We ran GFN1-xTB (tight binding) on Pb8SSe7 [Amm2, no. 38] (uniaxial [100] strain of -1%) and found that its volume is 26 Å^3/atom.
We ran PBEsol on Pb3Sn2TiO9 [Pm, no. 6] and found that its volume is 13 Å^3/atom.
When LiAuCl2 [P4/mmm] is calculated with PBE, the volume is 19 Å^3/atom.
When AuOH [Fddd, no. 70] is calculated with PBE, the volume is 12 Å^3/atom.
We ran PET-OMAD-S (machine-learned potential) on HfZrO4 [P-4m2, no. 115] and found that its volume is 11 Å^3/atom.
When δ-NbN (10 GPa) is calculated with revTPSS, the volume is 11 Å^3/atom. As measured, NbN (Fm-3m) at ambient pressure has a volume of 10.57 Å³/atom (diffraction).
When In5PdSn2 [Pmm2] is calculated with SevenNet-l3i5 (machine-learned potential) (remark: doubtful: it relaxed to a cell whose proportions differ from the given one's by over 8%), the volume is 26 Å^3/atom.
We ran PET-OMat-S (machine-learned potential) on InAlPSb [R3m, no. 160] and found that its volume is 28 Å^3/atom.
When SnSi3O8 [C2, no. 5] ((001) biaxial strain, ε = +1.5%) is calculated with PBEsol, the volume is 16 Å^3/atom.
We ran PBE on zinc-blende GaSb and found that its volume is 30 Å^3/atom.
We ran MACE-MPA-0 (machine-learned potential) on cubic perovskite KNbO3 and found that its volume is 13 Å^3/atom. In experiments on KNbO3 (P4mm), the volume is 12.98 Å³/atom (diffraction).
We ran PBEsol on Sr2HfMnO6 [P4/mmm] (started as Pmmm) and found that its volume is 13 Å^3/atom.
When CoTe [P6_3/mmc, no. 194] is calculated with LDA, the volume is 17 Å^3/atom.
We ran PBE on Ti3Ta3Al2C4 [P-3m1] and found that its volume is 13 Å^3/atom.
When cubic perovskite RbMgF3 [Pm-3m, no. 221] is calculated with r2SCAN, the volume is 13 Å^3/atom.
When ScCd2NbO6 [P4/mmm, no. 123] is calculated with PBEsol, the volume is 13 Å^3/atom.
We ran r2SCAN on CuAl2-type Ta2Ni and found that its volume is 15 Å^3/atom. In the lab, it shows a volume of 15.69 Å³/atom (diffraction).
We ran r²SCAN+D4 on KNa2AgO2 [I4mm, no. 107] and found that its volume is 18 Å^3/atom.
When ZrN [P6_3/mmc, no. 194] is calculated with RPBE, the volume is 12 Å^3/atom. As measured, ZrN (Fm-3m) has a volume of 11.99 Å³/atom (diffraction).
When Nb5CN4 [P-6m2, no. 187] (12 GPa) is calculated with MACE-MPA-0 (machine-learned potential), the volume is 11 Å^3/atom.
When Pb2SSe [P4/mmm] is calculated with PBE, the volume is 29 Å^3/atom.
We ran Tersoff (force field) on SiC [Cm] (-0.8% uniaxial strain along [010]) (remark: doubtful: it relaxed to a cell whose proportions differ from the given one's by over 8%) and found that its volume is 11 Å^3/atom. In the lab, unstrained SiC (R3m) shows a volume of 10.33 Å³/atom (diffraction).
When Pb2SnTiO6 [P4mm, no. 99] ((001) biaxial strain, ε = -2%) is calculated with PBEsol, the volume is 13 Å^3/atom.
When Pb2SeTe [R-3m, no. 166] (0.5 GPa) is calculated with PBEsol, the volume is 30 Å^3/atom.
We ran GFN1-xTB (tight binding) on In2GaAlP4 [P1, no. 1] (ordered Cm structure with 54% unlike-atom pairs) and found that its volume is 24 Å^3/atom.
When AsVSe4 [P-6m2, no. 187] is calculated with PBE+D3(BJ), the volume is 21 Å^3/atom.
We ran PBEsol on orthorhombic ZnSiN2 [Pna2_1, no. 33] ((001) biaxial strain, ε = +0.5%) and found that its volume is 10 Å^3/atom.
When Ga7P4As3 [R3] is calculated with GFN1-xTB (tight binding), the volume is 23 Å^3/atom.
When Mn [I4/mmm] is calculated with LDA (remark: doubtful), the volume is 10 Å^3/atom. Measurements on Mn (I-43m) find a volume of 12.20 Å³/atom (diffraction).
We ran PBEsol on DyFeCo4 [P-6m2, no. 187] ((0001) biaxial strain, ε = +1%) and found that its volume is 13 Å^3/atom.
When SrCaSi [Pnma, no. 62] is calculated with PBE, the volume is 30 Å^3/atom. When it is measured, the volume is 30.63 Å³/atom (diffraction).
We ran PBE on Ge5Sn3 [P3m1, no. 156] (uniaxial [0001] strain of -2.4%) and found that its volume is 28 Å^3/atom.